Relaxed structures from a DFT study of B on O's site in LaAlO3 (R-3c)

They can include metastable forms and reference structures, such as a clean host or a free molecule. Learned potentials proposed many of the starting structures, and made any amorphous part.

A periodic cell (Al16BLa16O47, charge +5), relaxed in DD-RSH-CAM with forces of up to 0.20 eV/Å left:
80
Lattice="-5.3688 3.0997 8.7405 -5.3688 -3.0997 -8.7405 0 -6.1993 8.7405" pbc="T T T"
La -5.533 -3.136 -5.421
O -5.315 -4.616 -3.33
O -4.022 -2.291 -3.267
O -6.724 -2.31 -3.243
Al -5.389 -3.119 -2.173
O -6.729 -4.021 -1.165
La -8.088 -1.593 -1.169
La -5.491 -6.169 -1.141
O -4.04 -3.859 -1.074
La -2.682 -1.593 -1.05
O -5.529 -1.646 -0.954
Al -5.292 -0.057 -0.129
Al -2.692 -4.64 0.02
Al -0.083 -0.031 -0.004
O -5.457 -7.691 1.009
O -7.871 -2.954 0.963
O -6.761 -5.396 1.134
La -5.335 -3.188 1.076
O -2.639 -3.072 1.05
O -4.087 -0.788 1.108
O -1.376 -0.72 1.149
O -4.077 -5.354 1.161
O -9.362 -0.677 1.243
O -6.766 -0.231 1.535
Al -5.455 -6.188 2.21
Al -8.108 -1.691 2.154
Al -2.696 -1.575 2.177
O -6.741 -7.054 3.246
O -3.991 -7.138 3.232
La -8.051 -4.685 3.332
La -2.715 -4.565 3.291
O -9.385 -2.363 3.252
O -4.044 -2.437 3.259
O -1.35 -2.361 3.269
O -6.766 -2.172 3.334
O -5.475 -4.712 3.36
O -2.702 -0.07 3.37
La -5.087 -0.252 3.624
Al -8.064 -7.737 4.387
Al -5.384 -3.17 4.421
Al -0.023 -3.11 4.391
Al -2.739 -7.673 4.488
O -2.503 -6.13 5.286
O -6.776 0.664 5.345
O -8.01 -6.169 5.417
La -5.433 -6.205 5.458
O -9.42 -3.904 5.465
O -4.048 -3.943 5.476
O -6.733 -3.826 5.529
O -5.273 -1.6 5.53
O -1.367 -3.756 5.566
La -8.112 -1.654 5.593
La -2.63 -1.625 5.563
O -4.047 0.831 5.556
Al -8.061 -4.677 6.551
Al -2.701 -4.679 6.554
Al -5.383 -0.03 6.635
O -4.022 -5.584 7.545
O -9.438 -5.525 7.609
O -1.382 -5.474 7.626
La -5.369 -3.074 7.611
O -6.725 -0.864 7.629
O -6.718 -5.466 7.682
O -8.158 -3.117 7.666
O -4.036 -0.766 7.702
O -5.469 1.483 7.738
O -2.81 -3.18 7.755
Al -2.701 -1.543 8.764
La -8.487 -4.489 9.611
La -2.642 -4.653 9.834
O -5.36 -4.64 9.818
La -5.437 0 9.834
O -6.73 -2.354 9.887
O -4.032 -2.167 9.939
B -6.318 -5.196 10.601
Al -5.294 -2.961 10.93
O -6.767 -4.482 11.657
O -4.08 -3.884 12.023
O -5.533 -1.658 12.155
La -5.331 -3.06 14.274

A periodic cell (Al16BLa16O47, charge +3), relaxed in DD-RSH-CAM with forces of up to 0.11 eV/Å left:
80
Lattice="-5.3688 3.0997 8.7405 -5.3688 -3.0997 -8.7405 0 -6.1993 8.7405" pbc="T T T"
La -5.422 -3.091 -5.471
O -5.212 -4.57 -3.396
O -6.724 -2.308 -3.23
O -4.085 -2.135 -3.131
Al -5.377 -3.085 -2.165
O -6.681 -4.045 -1.201
La -5.422 -6.175 -1.134
O -4.013 -3.8 -1.08
La -8.081 -1.565 -1.146
La -2.65 -1.558 -1.056
O -5.6 -1.578 -0.854
Al -8.035 -4.63 -0.008
Al -2.688 -4.61 -0.017
Al -0.015 -0.015 0.006
O -7.837 -2.984 0.927
O -5.287 -7.696 1.017
O -2.582 -3.049 1.019
O -6.718 -5.433 1.089
O -4.032 -5.317 1.147
La -5.334 -3.15 1.086
O -4.115 -0.774 1.149
O -1.406 -0.648 1.127
O -9.485 -0.862 1.151
O -7.039 -0.346 1.76
Al -5.382 -6.2 2.199
Al -8.167 -1.763 2.179
Al -2.649 -1.571 2.174
B -7.577 0.265 2.875
O -6.738 -7.075 3.202
O -9.41 -2.579 3.174
O -4.009 -2.428 3.215
O -1.309 -2.359 3.237
O -4.069 -6.977 3.335
La -8.014 -4.691 3.301
O -5.474 -4.702 3.346
La -2.71 -4.592 3.276
O -6.763 -2.364 3.308
La -5.028 -0.095 3.394
O -2.669 -0.08 3.382
Al -8.022 -7.737 4.386
Al -5.382 -3.116 4.375
Al -2.799 -7.673 4.556
O -2.469 -6.09 5.303
La -5.41 -6.165 5.446
O -7.951 -6.148 5.39
O -9.424 -3.938 5.435
O -5.258 -1.51 5.405
O -4.031 -3.897 5.457
La -8.044 -1.58 5.502
La -2.639 -1.575 5.51
O -6.808 0.728 5.531
O -4.045 0.889 5.514
O -6.703 -3.789 5.558
O -1.351 -3.694 5.551
Al -8.058 -4.65 6.517
Al -2.668 -4.65 6.534
Al -5.382 -0.003 6.569
O -3.974 -5.615 7.492
O -9.372 -5.539 7.592
O -1.313 -5.396 7.624
O -8.2 -3.086 7.625
La -5.33 -3.063 7.598
O -6.67 -0.916 7.624
O -3.992 -0.749 7.629
O -6.725 -5.407 7.726
O -2.812 -3.165 7.738
O -5.474 1.496 7.718
Al -5.254 -6.103 8.671
La -8.208 -4.441 9.561
O -5.153 -4.533 9.672
La -2.62 -4.627 9.803
La -5.411 0.008 9.796
O -6.754 -2.422 9.865
O -4.005 -2.09 9.935
Al -5.251 -3.063 10.808
O -7.024 -4.695 11.844
O -4.08 -3.922 12.006
O -5.609 -1.785 12.133
Al -5.378 -0.029 13.102
La -5.328 -3.077 14.251

A periodic cell (Al16BLa16O47, charge +2, net moment 1 μB), relaxed in DD-RSH-CAM with forces of up to 0.13 eV/Å left:
80
Lattice="-5.3688 3.0997 8.7405 -5.3688 -3.0997 -8.7405 0 -6.1993 8.7405" pbc="T T T"
La -5.367 -3.078 -5.496
Al -8.029 -1.554 -4.361
O -5.201 -4.562 -3.406
O -6.718 -2.304 -3.227
O -4.075 -2.13 -3.135
Al -5.374 -3.095 -2.173
O -6.68 -4.064 -1.215
La -5.395 -6.181 -1.128
O -4.013 -3.805 -1.084
La -8.081 -1.558 -1.138
La -2.655 -1.563 -1.05
O -5.596 -1.583 -0.854
Al -8.035 -4.641 -0.015
Al -2.69 -4.629 -0.019
Al -0.014 -0.02 0.001
O -7.841 -2.995 0.909
O -5.274 -7.709 1.037
O -2.582 -3.046 1.015
O -6.713 -5.438 1.089
La -5.334 -3.142 1.093
O -9.494 -0.903 1.113
O -4.101 -0.762 1.145
O -1.404 -0.643 1.132
O -4.034 -5.315 1.155
O -7.01 -0.371 1.713
Al -5.38 -6.195 2.205
Al -8.149 -1.756 2.159
Al -2.656 -1.56 2.185
B -7.606 0.248 2.907
O -6.739 -7.083 3.198
O -9.401 -2.574 3.166
O -4.012 -2.438 3.212
O -1.308 -2.363 3.235
La -8.017 -4.694 3.305
La -2.712 -4.604 3.269
O -6.762 -2.437 3.27
O -4.082 -6.925 3.37
O -5.478 -4.711 3.358
La -5.13 -0.077 3.37
O -2.682 -0.086 3.391
Al -5.385 -3.121 4.367
Al -2.782 -7.656 4.546
O -2.471 -6.071 5.31
La -5.415 -6.167 5.448
O -7.951 -6.146 5.386
O -9.424 -3.932 5.432
O -5.293 -1.499 5.388
O -4.033 -3.877 5.463
La -2.645 -1.556 5.487
La -8.012 -1.546 5.46
O -4.046 0.894 5.523
O -6.706 -3.783 5.56
O -1.35 -3.673 5.563
O -6.802 0.784 5.581
Al -8.061 -4.64 6.531
Al -2.668 -4.638 6.539
Al -5.383 0.004 6.571
O -3.979 -5.616 7.494
O -9.378 -5.547 7.586
O -1.312 -5.393 7.63
O -8.205 -3.097 7.64
La -5.344 -3.069 7.601
O -6.673 -0.919 7.619
O -3.996 -0.765 7.616
O -6.72 -5.405 7.715
O -5.477 1.49 7.727
O -2.822 -3.175 7.752
Al -5.265 -6.108 8.679
La -8.178 -4.509 9.645
O -5.158 -4.533 9.671
La -2.624 -4.634 9.813
La -5.414 0.009 9.801
O -6.746 -2.413 9.861
O -4.009 -2.094 9.939
Al -5.261 -3.069 10.818
O -6.997 -4.637 11.851
O -4.071 -3.92 11.999
O -5.606 -1.781 12.136
Al -5.375 -0.018 13.105
La -5.331 -3.086 14.242

A periodic cell (Al16BLa16O47, charge +1, net moment 2 μB), relaxed in DD-RSH-CAM with forces of up to 0.11 eV/Å left:
80
Lattice="-5.3688 3.0997 8.7405 -5.3688 -3.0997 -8.7405 0 -6.1993 8.7405" pbc="T T T"
Al -5.369 -3.094 -8.718
La -5.397 -3.079 -5.419
O -5.208 -4.657 -3.259
O -6.84 -2.499 -3.279
O -4.175 -2.082 -3.264
Al -5.373 -3.08 -2.182
La -5.374 -6.19 -1.051
O -6.641 -3.984 -1.08
O -3.966 -3.717 -1.067
O -5.526 -1.517 -1.125
La -8.013 -1.531 -1.049
La -2.731 -1.541 -1.022
Al -8.039 -4.676 0.011
Al -5.381 -0.013 0.008
O -6.752 -5.634 1.029
O -9.442 -0.988 1.033
O -4.052 -0.921 1.044
O -6.754 -0.785 1.039
O -4.066 -5.332 1.087
La -5.371 -3.13 1.094
O -2.522 -3.131 1.136
O -1.37 -0.715 1.077
O -5.158 -7.808 1.234
O -7.871 -3.201 1.155
Al -5.373 -6.176 2.206
Al -8.027 -1.664 2.159
Al -2.651 -1.542 2.183
O -5.56 -4.579 3.19
La -2.663 -4.563 3.245
O -9.342 -2.503 3.245
La -5.267 -0.06 3.216
O -2.78 0.047 3.21
O -6.678 -7.032 3.325
La -8.049 -4.673 3.265
O -3.963 -2.369 3.288
O -6.632 -2.235 3.326
O -1.287 -2.178 3.324
O -4.029 -6.633 3.4
B -7.95 0.017 3.528
Al -2.827 -7.427 4.422
Al -5.36 -3.118 4.373
Al -2.712 1.535 4.382
O -7.183 0.342 4.706
O -4.059 -4.07 5.386
O -9.441 -4.025 5.444
O -4.2 0.808 5.409
La -5.461 -6.164 5.492
O -6.756 -3.848 5.49
O -1.377 -3.789 5.471
La -8.096 -1.749 5.526
La -2.656 -1.591 5.47
O -7.97 -6.268 5.554
O -5.202 -1.618 5.564
O -2.44 -6.256 5.671
Al -8.076 -4.686 6.599
Al -2.677 -4.638 6.587
Al -5.249 -0.086 6.647
O -6.699 -0.812 7.545
O -5.614 1.573 7.466
O -8.21 -3.093 7.628
O -2.86 -3.041 7.572
O -9.365 -5.527 7.678
O -4.002 -5.466 7.686
O -6.683 -5.293 7.716
La -5.36 -3.132 7.677
O -1.289 -5.202 7.781
O -3.948 -0.6 7.756
Al -8.051 -1.544 8.729
O -6.72 -2.436 9.726
La -2.686 -4.651 9.846
O -4.06 -2.288 9.841
O -5.283 -4.712 9.932
La -8.023 -4.642 9.851
La -5.357 -0.024 9.885
Al -5.39 -3.087 10.946
O -6.756 -3.764 12.042
O -5.509 -1.493 11.961
O -4.008 -3.741 12.086
Al -5.363 -0.005 13.106
La -5.32 -3.067 14.205

A periodic cell (Al16BLa16O47, net moment 3 μB), relaxed in DD-RSH-CAM:
80
Lattice="-5.3688 3.0997 8.7405 -5.3688 -3.0997 -8.7405 0 -6.1993 8.7405" pbc="T T T"
La -5.477 -3.094 -5.458
O -6.685 -2.415 -3.379
O -5.119 -4.609 -3.33
O -3.986 -2.126 -3.097
Al -5.354 -3.093 -2.191
O -6.733 -4.015 -1.241
La -5.363 -6.197 -1.089
La -8.048 -1.554 -1.113
O -5.574 -1.567 -1.084
La -2.68 -1.539 -1.064
O -4.051 -3.788 -0.991
Al -10.723 -0.008 0.01
Al -5.372 -0.017 0.001
O -9.357 -0.978 0.914
O -6.665 -5.578 0.959
O -7.81 -3.177 1.041
O -3.991 -0.872 0.989
La -5.335 -3.115 1.085
O -2.502 -3.101 1.096
O -5.118 -7.788 1.15
O -3.981 -5.341 1.198
O -6.666 -0.751 1.159
O -1.312 -0.685 1.199
Al -8.043 -1.717 2.072
Al -5.355 -6.204 2.197
Al -2.694 -1.549 2.188
O -9.424 -2.529 3.095
O -6.752 -7.071 3.173
O -4.063 -2.417 3.168
La -8.053 -4.667 3.283
O -5.577 -4.648 3.258
La -2.684 -4.627 3.28
O -6.746 -2.298 3.349
B -8.245 -0.001 3.278
La -5.4 0.003 3.282
O -2.876 -0.001 3.279
O -1.379 -2.225 3.386
O -4.055 -6.773 3.462
Al -10.725 -3.096 4.36
Al -5.374 -3.108 4.357
Al -2.696 1.549 4.371
Al -2.674 -7.583 4.486
O -9.354 -3.961 5.361
O -3.994 -3.957 5.353
O -5.207 -1.532 5.442
O -6.667 0.748 5.395
O -7.873 -6.196 5.464
La -5.381 -6.183 5.48
O -2.442 -6.122 5.519
La -8.028 -1.575 5.487
La -2.697 -1.555 5.462
O -6.669 -3.787 5.576
O -1.296 -3.723 5.598
O -3.989 0.87 5.571
Al -8.052 -4.648 6.558
Al -2.677 -4.62 6.578
Al -5.372 0.017 6.557
O -9.423 -5.511 7.55
O -6.742 -0.866 7.547
O -4.062 -5.516 7.556
O -8.234 -3.101 7.648
O -2.911 -3.1 7.648
O -5.578 1.566 7.641
O -6.738 -5.333 7.749
La -5.377 -3.097 7.652
O -4.06 -0.681 7.744
O -1.361 -5.283 7.799
Al -8.051 -1.552 8.74
Al -2.676 -1.58 8.722
O -6.67 -2.414 9.721
La -2.696 -4.651 9.832
La -8.027 -4.631 9.805
La -5.379 -0.023 9.816
O -5.208 -4.667 9.86
O -3.991 -2.245 9.947
Al -5.376 -3.092 10.943
O -6.75 -3.902 11.948
O -5.581 -1.554 12.04
O -4.064 -3.782 12.132
La -5.336 -3.092 14.211

A periodic cell (Al16BLa16O47, charge -1, net moment 2 μB), relaxed in DD-RSH-CAM:
80
Lattice="-5.3688 3.0997 8.7405 -5.3688 -3.0997 -8.7405 0 -6.1993 8.7405" pbc="T T T"
La -5.408 -3.1 -5.462
O -6.678 -2.426 -3.389
O -5.109 -4.614 -3.335
O -4.006 -2.104 -3.052
Al -5.357 -3.091 -2.187
O -6.742 -4.021 -1.249
La -5.348 -6.199 -1.09
La -8.051 -1.55 -1.102
O -5.596 -1.575 -1.073
La -2.683 -1.545 -1.081
O -4.064 -3.789 -0.983
Al -10.727 -0.016 -0.001
Al -5.371 -0.018 -0.001
O -6.668 -5.584 0.949
O -9.383 -1.015 0.858
O -3.978 -0.87 0.977
O -7.803 -3.159 1.05
La -5.35 -3.096 1.096
O -2.498 -3.102 1.093
O -5.106 -7.79 1.152
O -3.984 -5.336 1.194
O -6.638 -0.742 1.156
O -1.308 -0.681 1.204
Al -8.078 -1.671 2.119
Al -5.358 -6.194 2.198
Al -2.688 -1.545 2.187
O -9.453 -2.608 3.078
O -6.751 -7.075 3.165
O -5.596 -4.636 3.24
O -4.059 -2.418 3.164
La -8.054 -4.657 3.284
La -2.682 -4.642 3.276
B -8.256 -0.001 3.274
La -5.432 0.003 3.283
O -2.888 -0.002 3.276
O -6.725 -2.321 3.365
O -1.382 -2.225 3.391
O -4.076 -6.699 3.473
Al -2.693 -7.634 4.434
Al -5.37 -3.116 4.355
Al -2.686 1.542 4.367
O -3.991 -3.971 5.339
O -9.355 -3.971 5.36
La -8.024 -1.551 5.439
La -2.693 -1.552 5.448
O -6.633 0.74 5.402
O -7.864 -6.201 5.466
La -5.378 -6.191 5.475
O -2.438 -6.146 5.512
O -5.191 -1.544 5.451
O -6.663 -3.793 5.585
O -1.296 -3.725 5.603
O -3.973 0.864 5.578
Al -8.057 -4.649 6.562
Al -2.679 -4.628 6.572
Al -5.369 0.016 6.558
O -9.436 -5.512 7.538
O -4.071 -5.523 7.543
O -6.748 -0.871 7.537
O -8.242 -3.102 7.645
La -5.392 -3.098 7.65
O -2.93 -3.101 7.644
O -5.6 1.571 7.624
O -6.746 -5.329 7.76
O -1.37 -5.278 7.805
O -4.066 -0.674 7.755
Al -8.057 -1.555 8.733
Al -2.678 -1.576 8.724
O -6.667 -2.414 9.71
La -2.692 -4.66 9.843
La -5.382 -0.022 9.815
La -8.023 -4.659 9.852
O -5.194 -4.66 9.853
O -3.988 -2.237 9.953
Al -5.369 -3.085 10.942
O -6.721 -3.865 11.941
O -5.595 -1.564 12.047
O -4.053 -3.781 12.131
Al -5.359 -0.012 13.096
La -5.35 -3.115 14.194

A periodic cell (Al16BLa16O47, charge -2, net moment 1 μB), relaxed in DD-RSH-CAM:
80
Lattice="-5.3688 3.0997 8.7405 -5.3688 -3.0997 -8.7405 0 -6.1993 8.7405" pbc="T T T"
La -5.255 -3.096 -5.459
O -6.678 -2.408 -3.375
O -5.124 -4.617 -3.323
O -4.018 -2.071 -3.018
Al -5.362 -3.086 -2.181
O -6.751 -4.021 -1.251
La -5.338 -6.199 -1.091
La -8.05 -1.551 -1.109
O -5.602 -1.586 -1.057
La -2.679 -1.548 -1.076
O -4.072 -3.792 -0.976
Al -5.367 -0.021 -0.004
O -9.388 -1.037 0.827
O -6.667 -5.58 0.942
O -3.967 -0.865 0.972
O -5.124 -7.785 1.143
O -7.805 -3.158 1.054
La -5.352 -3.087 1.104
O -2.506 -3.105 1.095
O -6.619 -0.76 1.145
O -3.987 -5.337 1.196
O -1.304 -0.699 1.191
Al -8.08 -1.644 2.12
Al -5.363 -6.192 2.198
Al -2.675 -1.539 2.195
O -9.463 -2.615 3.069
O -6.762 -7.048 3.166
O -5.595 -4.63 3.231
O -4.056 -2.416 3.166
La -2.681 -4.652 3.272
La -8.053 -4.65 3.286
O -6.713 -2.333 3.35
B -8.267 -0.001 3.274
La -5.478 0.002 3.282
O -2.897 -0.001 3.274
O -1.39 -2.25 3.391
O -4.093 -6.687 3.488
Al -2.705 -7.659 4.434
Al -5.367 -3.116 4.352
Al -2.676 1.535 4.359
O -3.988 -3.971 5.336
O -9.358 -3.97 5.356
La -8.027 -1.526 5.414
La -2.675 -1.537 5.424
O -6.621 0.756 5.415
O -7.878 -6.199 5.465
La -5.39 -6.191 5.477
O -2.437 -6.147 5.509
O -5.191 -1.546 5.454
O -6.657 -3.806 5.578
O -1.295 -3.729 5.61
O -3.966 0.857 5.58
Al -8.061 -4.642 6.563
Al -2.682 -4.629 6.571
Al -5.367 0.017 6.56
O -9.444 -5.507 7.533
O -4.076 -5.525 7.538
O -8.248 -3.101 7.644
O -2.942 -3.101 7.643
O -6.744 -0.86 7.55
O -5.6 1.579 7.611
O -6.742 -5.342 7.746
La -5.405 -3.099 7.651
O -1.38 -5.28 7.808
O -4.071 -0.674 7.759
Al -8.06 -1.562 8.731
Al -2.682 -1.576 8.724
Al -5.362 3.081 8.737
O -6.66 -2.403 9.716
O -5.193 -4.66 9.849
La -5.388 -0.018 9.817
La -8.027 -4.689 9.873
La -2.675 -4.675 9.865
O -3.986 -2.238 9.955
Al -5.368 -3.087 10.942
O -6.714 -3.858 11.955
O -4.054 -3.783 12.13
O -5.591 -1.569 12.052
Al -5.362 -0.012 13.096
La -5.353 -3.122 14.186

A periodic cell (Al16BLa16O47, charge -3), relaxed in DD-RSH-CAM:
80
Lattice="-5.3688 3.0997 8.7405 -5.3688 -3.0997 -8.7405 0 -6.1993 8.7405" pbc="T T T"
La -5.279 -3.096 -5.462
O -5.158 -4.608 -3.336
O -6.792 -2.446 -3.259
O -4.114 -2.019 -3.09
Al -5.357 -3.09 -2.179
O -6.634 -4.088 -1.155
La -5.304 -6.199 -1.093
O -3.955 -3.757 -1.08
La -2.675 -1.565 -1.093
La -8.046 -1.535 -1.09
O -5.559 -1.609 -1.047
Al -10.725 -0.015 -0.006
Al -5.364 -0.029 -0.014
O -9.479 -1.065 0.917
O -7.842 -3.153 1.034
O -6.736 -0.734 0.987
O -5.155 -7.778 1.132
O -6.783 -5.623 1.051
O -4.107 -5.278 1.099
La -5.362 -3.084 1.103
O -2.534 -3.093 1.081
O -4.084 -0.907 1.091
O -1.419 -0.641 1.086
Al -8.069 -1.623 2.133
Al -5.362 -6.196 2.198
Al -2.681 -1.538 2.201
O -9.362 -2.665 3.155
O -6.584 -2.349 3.201
O -6.658 -7.092 3.268
La -8.033 -4.656 3.282
O -5.562 -4.659 3.258
La -2.66 -4.652 3.273
O -3.932 -2.488 3.276
O -1.279 -2.224 3.273
B -8.212 -0.01 3.29
La -5.538 0.001 3.275
O -2.845 -0.014 3.292
O -3.995 -6.653 3.392
Al -2.705 -7.681 4.425
Al -5.367 -3.123 4.35
Al -2.684 1.532 4.356
La -8.034 -1.469 5.345
O -5.234 -1.531 5.434
La -2.687 -1.521 5.423
O -7.907 -6.192 5.451
La -5.391 -6.188 5.454
O -2.475 -6.128 5.495
O -9.48 -4.011 5.466
O -4.112 -4.008 5.457
O -6.772 -3.759 5.467
O -1.414 -3.666 5.511
O -4.083 0.918 5.48
O -6.738 0.759 5.582
Al -8.058 -4.633 6.563
Al -2.684 -4.625 6.575
Al -5.366 0.024 6.568
O -9.329 -5.561 7.622
O -3.953 -5.589 7.647
O -6.615 -5.306 7.617
La -5.426 -3.099 7.647
O -3.95 -0.636 7.635
O -5.554 1.575 7.635
O -1.26 -5.233 7.697
O -8.208 -3.112 7.659
O -2.929 -3.115 7.661
O -6.617 -0.912 7.665
Al -8.055 -1.57 8.731
Al -2.684 -1.579 8.72
O -5.23 -4.652 9.835
O -6.772 -2.431 9.835
La -5.386 -0.011 9.841
La -8.032 -4.741 9.95
La -2.688 -4.688 9.869
O -4.106 -2.18 9.852
Al -5.368 -3.079 10.942
O -3.939 -3.736 12.011
O -6.595 -3.864 12.075
O -5.559 -1.562 12.057
Al -5.361 -0.007 13.096
La -5.367 -3.129 14.191

A periodic cell (Al16BLa16O47, net moment 1 μB), relaxed in DD-RSH-CAM with forces of up to 0.10 eV/Å left:
80
Lattice="-5.3688 3.0997 8.7405 -5.3688 -3.0997 -8.7405 0 -6.1993 8.7405" pbc="T T T"
La -5.335 -3.131 -5.509
Al -8.013 -1.572 -4.358
O -5.123 -4.632 -3.387
O -6.706 -2.429 -3.31
O -4.041 -2.152 -3.205
Al -5.363 -3.117 -2.208
O -6.685 -4.079 -1.236
La -5.354 -6.198 -1.12
O -4.02 -3.757 -1.073
La -2.647 -1.57 -1.147
La -8.101 -1.541 -1.105
O -5.63 -1.559 -0.945
Al -2.702 -4.624 -0.045
O -6.717 -5.549 1.032
O -7.775 -3.063 0.951
O -2.567 -3.048 1.028
O -9.549 -1.061 1.02
O -5.17 -7.76 1.11
O -4.043 -5.282 1.135
La -5.32 -3.136 1.104
O -4.189 -0.849 1.112
O -1.457 -0.611 1.111
O -7.143 -0.378 1.788
Al -5.356 -6.196 2.191
Al -8.198 -1.842 2.198
Al -2.709 -1.532 2.18
B -8.035 -0.041 3.045
O -9.425 -2.75 3.117
O -6.674 -7.109 3.22
O -4.013 -2.462 3.203
La -8.022 -4.731 3.325
O -5.543 -4.692 3.303
La -2.672 -4.623 3.296
O -6.733 -2.42 3.325
O -1.32 -2.236 3.279
O -2.834 -0.033 3.324
La -5.329 0.07 3.333
O -3.992 -6.729 3.364
Al -5.372 -3.127 4.362
La -5.344 -6.206 5.413
O -2.464 -6.143 5.442
O -9.41 -4.014 5.438
O -4.032 -3.966 5.41
La -8.016 -1.567 5.39
La -2.675 -1.554 5.436
O -5.219 -1.52 5.413
O -7.846 -6.196 5.461
O -1.36 -3.687 5.547
O -6.697 0.75 5.462
O -6.683 -3.792 5.599
O -4.008 0.899 5.552
Al -8.042 -4.663 6.585
Al -2.664 -4.632 6.552
Al -5.369 0.012 6.553
O -3.966 -5.593 7.538
O -9.354 -5.578 7.612
La -5.375 -3.062 7.631
O -6.707 -0.89 7.559
O -5.568 1.544 7.645
O -1.286 -5.277 7.69
O -8.234 -3.105 7.658
O -2.902 -3.137 7.694
O -4.023 -0.693 7.686
O -6.699 -5.358 7.794
Al -5.256 -6.118 8.664
Al -2.673 -1.561 8.722
Al -5.374 3.078 8.742
O -5.156 -4.597 9.77
La -2.642 -4.631 9.839
La -8.052 -4.495 9.832
O -6.715 -2.371 9.758
La -5.447 -0.05 9.813
O -4.02 -2.154 9.942
Al -5.341 -3.069 10.934
O -6.616 -3.891 11.963
O -3.973 -3.8 12.071
O -5.597 -1.604 12.089
Al -8.001 -4.556 13.079
Al -5.367 -0.043 13.092
La -5.36 -3.103 14.198

A periodic cell (Al16BLa16O47, charge +4, net moment 1 μB), relaxed in HSE06 with forces of up to 0.14 eV/Å left:
80
Lattice="-5.3688 3.0997 8.7405 -5.3688 -3.0997 -8.7405 0 -6.1993 8.7405" pbc="T T T"
La -5.466 -3.139 -5.413
Al -2.777 -1.558 -4.267
O -5.269 -4.599 -3.355
O -6.749 -2.346 -3.231
O -4.069 -2.194 -3.151
Al -5.409 -3.119 -2.148
O -6.742 -4.078 -1.177
La -5.466 -6.181 -1.124
O -4.061 -3.866 -1.058
La -8.108 -1.591 -1.139
La -2.69 -1.602 -1.045
O -5.606 -1.68 -0.905
Al -5.301 -0.08 -0.133
Al -2.705 -4.651 0.017
Al -0.076 -0.037 0.003
O -5.433 -7.687 1.004
O -2.624 -3.07 1.047
O -7.835 -2.905 0.968
O -6.773 -5.409 1.147
La -5.359 -3.179 1.103
O -4.051 -0.788 1.094
O -4.077 -5.344 1.186
O -9.36 -0.701 1.192
O -1.352 -0.701 1.192
O -6.614 -0.151 1.403
Al -5.448 -6.193 2.218
Al -8.148 -1.652 2.23
Al -2.696 -1.575 2.194
O -6.71 -7.106 3.249
O -3.979 -7.082 3.234
O -9.428 -2.511 3.2
O -4.061 -2.452 3.246
La -8.058 -4.682 3.345
La -2.735 -4.598 3.293
O -1.367 -2.359 3.301
O -6.742 -2.195 3.313
O -5.5 -4.722 3.374
O -2.748 -0.085 3.391
La -5.145 -0.246 3.611
Al -5.395 -3.169 4.415
Al -0.041 -3.137 4.397
Al -2.698 1.546 4.393
O -2.469 -6.151 5.244
O -7.992 -6.169 5.417
O -6.756 0.69 5.358
La -5.443 -6.217 5.462
O -4.063 -3.959 5.474
O -9.448 -3.923 5.483
O -6.763 -3.773 5.53
La -8.123 -1.617 5.539
O -5.254 -1.591 5.517
La -2.644 -1.609 5.546
O -1.388 -3.721 5.61
O -4.07 0.851 5.559
Al -8.071 -4.67 6.559
Al -2.714 -4.695 6.558
Al -5.394 -0.024 6.63
O -4.019 -5.68 7.482
O -9.429 -5.555 7.613
O -1.384 -5.474 7.635
La -5.406 -3.071 7.605
O -6.752 -0.883 7.583
O -6.699 -5.429 7.66
O -8.204 -3.137 7.693
O -4.047 -0.755 7.71
O -5.497 1.475 7.748
O -2.886 -3.213 7.804
Al -2.715 -1.541 8.78
O -5.201 -4.556 9.706
La -8.472 -4.515 9.654
O -6.716 -2.344 9.849
La -5.446 0.005 9.845
La -2.627 -4.675 9.858
O -4.035 -2.069 10.004
B -6.166 -5.109 10.482
Al -5.303 -2.948 10.95
O -6.61 -4.385 11.545
O -4.037 -3.863 12.014
O -5.614 -1.697 12.207
La -5.352 -3.091 14.275

A periodic cell (Al16BLa16O47, charge +4, net moment 1 μB), relaxed in DD-RSH-CAM with forces of up to 0.11 eV/Å left:
80
Lattice="-5.3688 3.0997 8.7405 -5.3688 -3.0997 -8.7405 0 -6.1993 8.7405" pbc="T T T"
La -5.478 -3.149 -5.403
Al -2.798 -1.547 -4.229
O -5.284 -4.603 -3.346
O -6.753 -2.341 -3.226
O -4.077 -2.194 -3.135
Al -5.413 -3.119 -2.143
O -6.746 -4.071 -1.173
La -5.472 -6.183 -1.127
O -4.069 -3.88 -1.052
La -8.108 -1.591 -1.133
La -2.693 -1.603 -1.037
O -5.597 -1.676 -0.905
Al -5.294 -0.077 -0.143
Al -2.704 -4.652 0.019
Al -0.077 -0.041 0.003
O -5.431 -7.694 1.013
O -2.63 -3.071 1.05
O -7.843 -2.918 0.966
O -6.761 -5.409 1.143
La -5.36 -3.179 1.104
O -4.036 -0.781 1.082
O -4.073 -5.355 1.188
O -9.355 -0.712 1.2
O -1.345 -0.71 1.194
O -6.572 -0.118 1.378
Al -5.447 -6.193 2.221
Al -8.172 -1.693 2.229
Al -2.701 -1.573 2.193
O -3.975 -7.091 3.249
O -9.441 -2.527 3.203
O -4.069 -2.447 3.247
O -6.705 -7.103 3.255
La -8.06 -4.697 3.342
La -2.738 -4.603 3.297
O -1.38 -2.368 3.301
O -6.755 -2.203 3.304
O -5.497 -4.723 3.375
O -2.753 -0.085 3.391
La -5.162 -0.244 3.609
Al -5.396 -3.172 4.415
Al -0.047 -3.138 4.401
Al -2.7 1.545 4.393
O -2.48 -6.146 5.255
O -8 -6.169 5.419
O -6.761 0.704 5.357
La -5.448 -6.211 5.467
O -9.449 -3.919 5.488
O -4.061 -3.946 5.475
O -6.767 -3.78 5.521
O -5.267 -1.586 5.51
La -2.646 -1.609 5.547
O -1.39 -3.728 5.607
La -8.13 -1.62 5.551
O -4.073 0.848 5.558
Al -8.073 -4.67 6.562
Al -2.715 -4.694 6.561
Al -5.393 -0.024 6.633
O -4.019 -5.675 7.478
O -9.432 -5.552 7.619
O -1.384 -5.477 7.64
O -6.694 -5.433 7.642
La -5.41 -3.066 7.597
O -6.757 -0.872 7.583
O -8.2 -3.143 7.704
O -4.048 -0.763 7.705
O -5.494 1.474 7.747
O -2.875 -3.209 7.796
Al -2.714 -1.547 8.779
La -8.473 -4.533 9.668
O -5.172 -4.531 9.678
O -6.706 -2.323 9.847
La -5.45 -0.002 9.839
La -2.625 -4.672 9.859
O -4.03 -2.068 10.001
B -6.127 -5.085 10.451
Al -5.292 -2.939 10.947
O -6.572 -4.37 11.506
O -4.026 -3.858 12.012
O -5.605 -1.694 12.202
La -5.358 -3.089 14.274
